Calculated properties

## rhombohedral Fe₃Co₅ (#166)
DFT (PBEsol) results
density of states within about 0.4 eV of the Fermi energy: 0.983 states/eV per atom
electron spin polarization in an energy window around EF: -65.90 %
maximum atom-resolved spin moment: 2.729 μ_B

## cubic HfVF₆ (#225), Ti-on-vanadium substitution, 1 in every 4 substituted
r²SCAN+rVV10 results
net μ_spin per cell: 11 μ_B
maximum atom-resolved spin moment: 2.410 μ_B

## SrLaAuIn (F-43m), Lu substituting for La, 1 in 8
vdW-DF2 results
remark: doubtful: it includes the strain energy of another functional's geometry
substitutional energy: 0.67 eV

## tetragonal LaAg₂Si₂(100) surface (#139), 8.5 Å thick film
r²SCAN+D3(BJ)+SOC results
surface energy γ: 1.67 J/m2

## perovskite YRuO₃
DFT (PBEsol) results
density of states within about 0.4 eV of the Fermi energy: 0.576 states/eV per atom
electron spin polarization in an energy window around EF: -31.01 %
maximum atom-resolved spin moment: 0.586 μ_B
experiment: ordered moment = 0.33 μB (for Ru, 1.7 K, neutron powder diffraction)

## orthorhombic Ta₂Rh₃(010) surface (#43), 9.8 Å thick film
r2SCAN meta-GGA results
surface energy γ: 2.88 J/m2

## trigonal V₃CrAl₂C₂ (#156)
DFT (PBEsol) results
ΔHf: -0.49 eV atom⁻¹

## hexagonal La₃FeGa₃Ge₂(101̄0) surface (#189), 12.3 Å thick film
r²SCAN+rVV10 results
vacuum work function: 2.94 eV

## cubic barium hexaboride (#221)
DFT (PBEsol) results
lattice parameter a: 4.241 Å
experiment: a = 4.252 Å (cubic)

## La₃RuSn, slab model of the (010) surface, ca. 7 Å thick, in the ordered crystal's own setting, outermost La sites occupied by Lu
BEEF-vdW results
vacuum work function: 3.19 eV

## triclinic Ba₅As₂ (#2), neutral As vacancy, 28-atom supercell
vdW-DF3-opt2 results
density of states within about 0.4 eV of the Fermi energy: 1.075 states/eV per atom

## monoclinic TiMoReS₆ (#8), freestanding sheet, 1-layer
rVV10 results
vacuum work function: 5.61 eV

## cubic Hf₂MoPd(110) surface (#225), 4.6 Å thick film
r2SCAN meta-GGA results
vacuum work function: 4.11 eV

## tetragonal LiTlSe₂(110) surface (#122), 10.5 Å thick film
DFT-LDA results
ionization potential: 5.91 eV

## tetragonal HfGaAl(001) surface (#129), 20.9 Å thick film
optB88-vdW results
remark: doubtful: it includes the strain energy of another functional's geometry
surface energy γ: 1.54 J/m2

## cubic ScRuGa₃ (#221)
r2SCAN meta-GGA results
lattice parameter a: 6.216 Å

## monoclinic Ti₃VC₂N₂(010) surface (#8), 4.5 Å thick film
r2SCAN meta-GGA results
density of states within about 0.2 eV of the Fermi energy: 0.405 states/eV per atom

## BiNO4 (Aem2), sheet, 2 layers
DFT-LDA results
ionization potential: 8.30 eV

## SrCa5Mg4 (P4/mmm)
r2SCAN meta-GGA results
density of states within about 0.2 eV of the Fermi energy: 0.933 states/eV per atom

## tetragonal MgLaPd₂Al (#129)
WC results
remark: doubtful: it includes the strain energy of another functional's geometry
ΔHf: -0.73 eV atom⁻¹

## monoclinic ordered ZrTaSe₃.₅S₀.₅ (#6), dopants close together
rVV10 results
density of states within about 0.4 eV of the Fermi energy: 0.407 states/eV per atom

## ScRu2Ge2 (I4/mmm), Ga substituting for Ge, 25% Ga
OFR2 results
density of states within about 0.4 eV of the Fermi energy: 0.551 states/eV per atom

## tetragonal Mg₂Pd₅P₂ (#123), Ag-on-Pd substitution (14-fold site), 1 in every 20 substituted
r2SCAN meta-GGA results
lattice parameter a: 4.054 Å
lattice parameter c: 8.424 Å
⟨d⟩ from the doped site to its 14 NNs: 2.914 Å
ΔV/V (per-atom volumes): 0.536 %

## TaMoRu2Ni2Si6 (Cm)
MACE-MPA-0 (machine-learned potential) results
ΔHf: -0.26 eV atom⁻¹

## TiPt₅, slab model of the (100) surface, approx. thickness 10 Å, Co instead of the outermost Pt
DFT (PBEsol) results
remark: doubtful
density of states within about 0.2 eV of the Fermi energy: 1.143 states/eV per atom
electron spin polarization in an energy window around EF: -57.83 %
maximum atom-resolved spin moment: 1.770 μ_B

## tetragonal potassium niobate, Eu-on-K substitution, dopant: Eu, 25%
HSE06 hybrid DFT results
remark: doubtful
net μ_spin per cell: 6.75 μ_B
maximum atom-resolved spin moment: 6.654 μ_B

## tetragonal CaRhN (#131), Ir-on-Rh substitution, 1 in every 8 substituted
HSE06 hybrid DFT results
density of states within about 0.4 eV of the Fermi energy: 0.232 states/eV per atom

## tetragonal YPd₉In₂ (#123), Ag-on-Pd substitution (site 4 of 4), 1 in every 18 substituted
SOGGA results
density of states within about 0.4 eV of the Fermi energy: 0.646 states/eV per atom

## trigonal RaGaAs(112̄0) surface (#156), 8.7 Å thick film
DFT (PBEsol) results
ionization potential: 3.13 eV

## tetragonal ZrMo₄(100) surface (#87), 3.6 Å thick film
HSEsol results
remark: doubtful: it includes the strain energy of another functional's geometry
surface energy γ: 3.00 J/m2

## WCoPt2 (I4/mmm), (100) surface, 7.5 Å film
r2SCAN meta-GGA results
average nearest-neighbor distance: 2.626 Å
film thickness t from the outermost nuclear positions: 5.805 Å
separation of the closest pair of atoms: 2.601 Å

## monoclinic ordered Sn₀.₂Ge₀.₄Si₀.₄ (#12)
MACE-MPA-0 (machine-learned potential) results
volume per atom: 24.2 Å3/atom